formula, symmetry, expt., method, remark, result
Sr2CaGa3Sn3H3, "R3, no. 146", -, PET-OMat-S+D3(BJ) (machine-learned potential), -, Voigt–Reuss–Hill shear modulus 31.52 GPa; VRH-averaged elastic modulus E 76.82 GPa; second-order elastic constant C11 108.5 GPa; second-order elastic constant C12 30.13 GPa; second-order elastic constant C13 25.13 GPa; second-order elastic constant C33 54.97 GPa
γ-silicon nitride, -, "shear modulus = 148 GPa (γ, spinel, nanoindentation), Young's modulus = 583.8 GPa (cubic spinel (gamma), ceramic, Brillouin scattering)", DFT (LDA), -, Voigt–Reuss–Hill shear modulus 268.2 GPa; VRH-averaged elastic modulus E 625.6 GPa; second-order elastic constant C11 551.9 GPa; second-order elastic constant C12 193.0 GPa; second-order elastic constant C44 351.0 GPa
SnPtS4, "P2/m, no. 10", -, PET-MAD-S 1.6+D3(BJ) (machine-learned potential), -, Voigt–Reuss–Hill shear modulus 29.12 GPa; VRH-averaged elastic modulus E 72.12 GPa; Poisson's ratio (Hill) 0.238
AgCu4NiSn2, "Pm, no. 6", -, MACE-MPA-0 (machine-learned potential), -, Voigt–Reuss–Hill shear modulus 32.65 GPa; VRH-averaged elastic modulus E 88.90 GPa; Poisson's ratio (Hill) 0.361; longitudinal wave velocity of the polycrystalline aggregate 4.056 km s⁻¹; shear sound speed (polycrystalline) 1.890 km s⁻¹; Debye characteristic temperature from elastic data 257.2 K
GaB2Al3P6, "P31m, no. 157", -, PET-OMat-S (machine-learned potential), -, Voigt–Reuss–Hill shear modulus 62.00 GPa; VRH-averaged elastic modulus E 153.2 GPa; second-order elastic constant C11 177.8 GPa; second-order elastic constant C12 53.85 GPa; second-order elastic constant C13 42.66 GPa; second-order elastic constant C33 238.3 GPa
cubic perovskite KMnF3, Pm-3m, "shear modulus = 30.96 GPa (cubic perovskite, 298 K, Hill average of single-crystal elastic constants, ultrasonic pulse), C11 = 114.6 GPa (cubic, single crystal, Brillouin scattering), C12 = 40.5 GPa (perovskite, single crystal, 298 K, Brillouin light scattering), C44 = 25.6 GPa (cubic, single crystal, Brillouin scattering), ordered moment = 5 μB (perovskite, for Mn)", DFT-PBE, not the ground state, Voigt–Reuss–Hill shear modulus 26.47 GPa; VRH-averaged elastic modulus E 69.63 GPa; second-order elastic constant C11 107.3 GPa; second-order elastic constant C12 40.51 GPa; second-order elastic constant C44 22.66 GPa; max. atomic spin moment m_s 4.200 μB
Ga3P2As, Imm2, -, PET-OMat-S (machine-learned potential), -, Voigt–Reuss–Hill shear modulus 45.38 GPa; VRH-averaged elastic modulus E 111.9 GPa; Poisson's ratio (Hill) 0.233; H_V (empirical estimate) 6.852 GPa; longitudinal wave velocity of the polycrystalline aggregate 5.447 km s⁻¹; shear sound speed (polycrystalline) 3.213 km s⁻¹
KRuMnAs2, "I-4m2, no. 119", -, PET-OMat-S (machine-learned potential), -, Voigt–Reuss–Hill shear modulus 21.62 GPa; VRH-averaged elastic modulus E 54.91 GPa; second-order elastic constant C11 73.01 GPa; second-order elastic constant C12 26.34 GPa; second-order elastic constant C13 29.70 GPa; second-order elastic constant C33 47.46 GPa
InGa4Sb5, "Cm, no. 8", -, SevenNet-l3i5 (machine-learned potential), -, Voigt–Reuss–Hill shear modulus 16.31 GPa; VRH-averaged elastic modulus E 40.67 GPa; Poisson's ratio (Hill) 0.247; H_V (empirical estimate) 2.463 GPa; longitudinal wave velocity of the polycrystalline aggregate 3.002 km s⁻¹; shear sound speed (polycrystalline) 1.741 km s⁻¹
Na2TaNbO6, R3, -, MACE-MPA-0 (machine-learned potential), -, Voigt–Reuss–Hill shear modulus 57.64 GPa; VRH-averaged elastic modulus E 147.3 GPa; second-order elastic constant C11 208.4 GPa; second-order elastic constant C12 68.79 GPa; second-order elastic constant C13 64.15 GPa; second-order elastic constant C33 186.7 GPa
B2 GaRu, "Pm-3m, no. 221", -, MACE-MPA-0 (machine-learned potential), -, Voigt–Reuss–Hill shear modulus 87.03 GPa; VRH-averaged elastic modulus E 226.4 GPa; second-order elastic constant C11 308.5 GPa; second-order elastic constant C12 129.6 GPa; second-order elastic constant C44 85.44 GPa; Poisson's ratio (Hill) 0.301
Mg2AuAgZn2, "P-6m2, no. 187", -, SevenNet-l3i5 (machine-learned potential), -, Voigt–Reuss–Hill shear modulus 10.35 GPa; VRH-averaged elastic modulus E 29.49 GPa; second-order elastic constant C11 116.4 GPa; second-order elastic constant C12 94.49 GPa; second-order elastic constant C13 43.41 GPa; second-order elastic constant C33 61.04 GPa
zinc blende SiGe, -, -, DFT-PBE, -, Voigt–Reuss–Hill shear modulus 55.36 GPa; VRH-averaged elastic modulus E 133.2 GPa; total energy with respect to the Cm structure 12.52 meV/atom
lead fluoride, "Fm-3m, no. 225", "shear modulus = 22.7 GPa (β), Young's modulus = 60.6 GPa (β), C11 = 88.8 GPa (cubic, single crystal, 300 K), C12 = 47.1 GPa (at room temperature), C44 = 20.84 GPa (single crystal, single-crystal elastic measurement)", DFT (LDA), -, Voigt–Reuss–Hill shear modulus 25.33 GPa; VRH-averaged elastic modulus E 69.34 GPa; second-order elastic constant C11 123.7 GPa; second-order elastic constant C12 70.02 GPa; second-order elastic constant C44 24.39 GPa
Mn2PtGa, "Pmmm, no. 47", -, MACE-MPA-0 (machine-learned potential), -, Voigt–Reuss–Hill shear modulus 63.39 GPa; VRH-averaged elastic modulus E 163.5 GPa; Poisson's ratio (Hill) 0.289; longitudinal wave velocity of the polycrystalline aggregate 4.437 km s⁻¹; shear sound speed (polycrystalline) 2.415 km s⁻¹; Debye characteristic temperature from elastic data 330.3 K
YSc2In2N5, "R3m, no. 160", -, MACE-MPA-0 (machine-learned potential), -, Voigt–Reuss–Hill shear modulus 105.5 GPa; VRH-averaged elastic modulus E 261.9 GPa; second-order elastic constant C11 324.4 GPa; second-order elastic constant C12 98.89 GPa; second-order elastic constant C13 83.48 GPa; second-order elastic constant C33 339.8 GPa
Zr2MoRu3Si3, "Amm2, no. 38", -, PET-OMat-S (machine-learned potential), -, Voigt–Reuss–Hill shear modulus 90.68 GPa; VRH-averaged elastic modulus E 236.3 GPa; Poisson's ratio (Hill) 0.303; longitudinal wave velocity of the polycrystalline aggregate 6.335 km s⁻¹; shear sound speed (polycrystalline) 3.369 km s⁻¹; Debye characteristic temperature from elastic data 450.7 K
Mn2Fe3Pd7, "Fmmm, no. 69", -, PET-OMat-S (machine-learned potential), not the ground state, Voigt–Reuss–Hill shear modulus 52.78 GPa; VRH-averaged elastic modulus E 140.0 GPa; Poisson's ratio (Hill) 0.327; longitudinal wave velocity of the polycrystalline aggregate 4.594 km s⁻¹; shear sound speed (polycrystalline) 2.330 km s⁻¹; Debye characteristic temperature from elastic data 318.5 K
Ca2TiZrO6, "P4/mmm, no. 123", -, SevenNet-0 (machine-learned potential), -, Voigt–Reuss–Hill shear modulus 87.16 GPa; VRH-averaged elastic modulus E 222.9 GPa; second-order elastic constant C11 275.7 GPa; second-order elastic constant C12 132.8 GPa; second-order elastic constant C13 90.44 GPa; second-order elastic constant C33 330.4 GPa
ScTaIn2, "Cmmm, no. 65", -, PET-OMat-S (machine-learned potential), -, Voigt–Reuss–Hill shear modulus 45.20 GPa; VRH-averaged elastic modulus E 117.3 GPa; Γ-point frequency of the computational cell's topmost phonon branch 248.0 1/cm; Poisson's ratio (Hill) 0.298; longitudinal wave velocity of the polycrystalline aggregate 4.160 km s⁻¹; shear sound speed (polycrystalline) 2.232 km s⁻¹
MgSc2GeO6, "P2_1/c, no. 14", -, MACE-MPA-0 (machine-learned potential), -, Voigt–Reuss–Hill shear modulus 86.47 GPa; VRH-averaged elastic modulus E 219.8 GPa; Poisson's ratio (Hill) 0.271; longitudinal wave velocity of the polycrystalline aggregate 7.784 km s⁻¹; shear sound speed (polycrystalline) 4.363 km s⁻¹; Debye characteristic temperature from elastic data 663.6 K
Ga3AlP3Sb, P3m1, -, DFT-PBEsol, -, Voigt–Reuss–Hill shear modulus 36.07 GPa; VRH-averaged elastic modulus E 92.59 GPa; second-order elastic constant C11 117.5 GPa; second-order elastic constant C12 55.71 GPa; second-order elastic constant C13 33.73 GPa; second-order elastic constant C33 161.8 GPa
ScHfCo2, "Pm-3m, no. 221", -, PET-OMat-S (machine-learned potential), -, Voigt–Reuss–Hill shear modulus 60.02 GPa; VRH-averaged elastic modulus E 155.2 GPa; Γ-point frequency of the computational cell's topmost phonon branch 267.7 1/cm; energy relative to the ordered Fm-3m structure -7.675 meV/atom; Poisson's ratio (Hill) 0.293; longitudinal wave velocity of the polycrystalline aggregate 4.747 km s⁻¹
Ga2Al2N3P, "Pm, no. 6", -, PET-OMat-S (machine-learned potential), -, Voigt–Reuss–Hill shear modulus 82.36 GPa; VRH-averaged elastic modulus E 205.1 GPa